DFT results

Task: estimate the HISS result for the (11-20) surface of HfZrCS in R3m (8.4 Å film) (remark: doubtful: it includes the strain energy of another functional's geometry).
Answer: surface energy σ 2.5 J/m2

Task: estimate the GGA-PBEsol result for the (11-20) surface plane of YCuSi in P-6m2 (t_film = 4.1 Å).
Answer: surface energy σ 1.7 J/m2

Q: What does BEEF-vdW give for Sc5Pd4Ge6 in C2/m?
A: The near-Fermi-level density of states (DOS, window half-width ≈ 0.4 eV) is 0.356 states/eV per atom.

Q: What does HSE06 give for In substituting for Ga (12-fold site) in Y7Ga3N2 in P2/m (1 in 6)?
A: The substitution energy E_sub is -0.1 eV.

Q: What does r²SCAN give for the (110) surface plane of CoNi2Sn4 in C2/m (t_film = 11.3 Å)?
A: The work function Φ is 4.5 eV.

Task: estimate the HSE06 result for SrRuCoAs2 in I-4m2.
Answer: near-Fermi-level density of states (DOS, window half-width ≈ 0.4 eV) 0.283 states/eV per atom

Q: What does GGA-PBEsol give for a neutral vacancy on the selenium sublattice (next to 1 Mn and 2 Sn) in a sheet of MnSnSe4 (periodic cell with 36 atoms)?
A: The work function Φ is 5.3 eV.

Q: What does SevenNet-l3i5+D3(BJ) (machine-learned potential) give for a bromine-for-tellurium substitution in Mg3HgTe4 in P-43m (1-in-16 replacement)?
A: The substitution energy E_sub is -0.8 eV.

Task: estimate the HSE06 result for AgZnGaTe3 in P1 (remark: doubtful).
Answer: hole conductivity effective mass (directional harmonic mean) 0.232 m_e

Q: What does r²SCAN give for As substituting for Ge (next to 4 Si) in Sn3Ge2Si7 in Cm (1 in 6)?
A: The near-Fermi-level density of states (DOS, window half-width ≈ 0.4 eV) is 0.186 states/eV per atom.

Task: estimate the PBEsol+U+SOC result for Cr substituting for Ca (10-fold site) in Ca3SiO in Imma (16.7% Cr).
Answer: net μ_spin per cell 4.016 μB, largest on-site spin moment 3.958 μB and magnitude of the largest atomic orbital magnetic moment 0.028 μB

Q: What does r²SCAN give for a neutral vacancy on the aluminum sublattice (site 4 of 8) in Al8PAs5Sb2 in Cm (periodic cell with 32 atoms)?
A: The average outward displacement of the defect's nearest neighbors is -0.219 Å and the greatest distance moved by any host atom is 0.645 Å.

Q: What does HSE06 give for a thin (111)-oriented layer of Y2FeGa6 (thickness t ≈ 15 Å (ordered-cell indices), Zn substitution at the outermost Ga sites)?
A: The calculated bandgap energy is 0.0 eV.

Q: What does r2SCAN+SOC give for the (100) surface plane of Ca3Ag2 in P4/mbm (t_film = 16.0 Å)?
A: The surface energy σ is 0.7 J/m2.

Task: estimate the HSE06+D3(BJ) result for a neutral sulfur-on-antimony antisite (site 2 of 2) in Bi2Sb2STe5 in Cm (30-atom simulation cell, with respect to the elemental phases) (remark: doubtful: it includes the strain energy of another functional's geometry).
Answer: ΔE_f 1.9 eV

Q: What does r²SCAN give for a tantalum-for-titanium substitution in TiAl2Cl8 in C2/c (1-in-4 replacement)?
A: The net μ_spin per cell is 9 μB and the largest on-site spin moment is 1.869 μB.

Q: What does SevenNet-l3i5 (machine-learned potential) give for a lithium-for-aluminum substitution in fluorite-type PtAl2 (1-in-16 replacement)?
A: The substitution energy E_sub is 0.6 eV.

Task: estimate the GGA-PBEsol result for the (110) surface of IrRh2Al3 in P4/mmm (8.4 Å film).
Answer: surface energy σ 2.1 J/m2

Q: What does HSE06 give for the (11-20) surface of CoCu2Al in R3m (3.9 Å film)?
A: The magnetization M is 0.5 Bohr magnetons per atom.

Q: What does rMS-RPBEl give for In substituting for Mo (site 2 of 2) in TaMo3Se6Te2 in P-6m2 (16.7% In)?
A: The near-Fermi-level density of states (DOS, window half-width ≈ 0.4 eV) is 0.341 states/eV per atom.

Q: What does HISS give for the (10-10) surface plane of TiNb2Ru3 in P-3m1 (t_film = 11.4 Å) (remark: doubtful: it includes the strain energy of another functional's geometry)?
A: The surface energy σ is 2.6 J/m2.

Task: estimate the v2-sregTM result for the (110) surface plane of TiIrO4 in I41md (t_film = 4.6 Å).
Answer: near-Fermi-level density of states (DOS, window half-width ≈ 0.2 eV) 0.824 states/eV per atom

Task: estimate the r²SCAN result for a neutral vacancy on the carbon sublattice (site 1 of 2) in Sc2C3N6 in C2/m (periodic cell with 33 atoms).
Answer: average outward displacement of the defect's nearest neighbors -0.635 Å and greatest distance moved by any host atom 0.637 Å

Task: estimate the HSE06 result for a strontium-for-barium substitution in BaOsF6 in R-3m (1-in-4 replacement).
Answer: calculated energy gap between occupied and unoccupied states 2.180 eV, net μ_spin per cell 8 μB and largest on-site spin moment 1.251 μB

Task: estimate the r²SCAN result for a germanium-for-gallium substitution (next to 1 Ga, 1 S and 2 Te) in a sheet of Ga2TeS (1-in-16 replacement).
Answer: cell length a 3.898 Å, cell length b 6.640 Å, distance between the outermost atomic planes 5.197 Å, average of the 4 shortest interatomic distances from the doping site 2.535 Å and relative change in area per atom 1.013 %

Q: What does HISS give for the (010) surface plane of NbW2Mo3 in Cmmm (t_film = 14.2 Å)?
A: The work function Φ is 3.7 eV.

Task: estimate the HSE06 result for a neutral vacancy on the selenium sublattice (site 2 of 5) in Pb7SSe5Te in Cm (42-atom simulation cell, with respect to the elemental phases) (remark: doubtful: it includes the strain energy of another functional's geometry).
Answer: ΔE_f 2.4 eV

Q: What does r2SCAN+rVV10 give for a chromium-for-iridium substitution in arsenopyrite-type IrN2 (1-in-16 replacement) (remark: doubtful: the moment doesn't fit the electron count, so bands are partly filled on this k-mesh)?
A: The net μ_spin per cell is 2.708 μB and the largest on-site spin moment is 2.275 μB.

Q: What does rVV10 give for GeTe in P3m1?
A: The cell volume per atom is 32 Å³ per atom.
In the lab, GeTe (Fm-3m) shows a volume of 26.81 Å³/atom (diffraction).

Q: What does PET-MAD-S 1.6 (machine-learned potential) give for WRh5 in Amm2 (remark: without LO-TO splitting)?
A: The highest Γ-point phonon frequency is 241 1/cm.

Task: estimate the HISS+SOC result for Ca5Ag in P4/mmm.
Answer: near-Fermi-level density of states (DOS, window half-width ≈ 0.2 eV) 0.820 states/eV per atom

Q: What does HSE06 give for the (100) surface plane of AgAl3 in P4/nmm (t_film = 7.2 Å) (remark: doubtful)?
A: The near-Fermi-level density of states (DOS, window half-width ≈ 0.2 eV) is 0.337 states/eV per atom.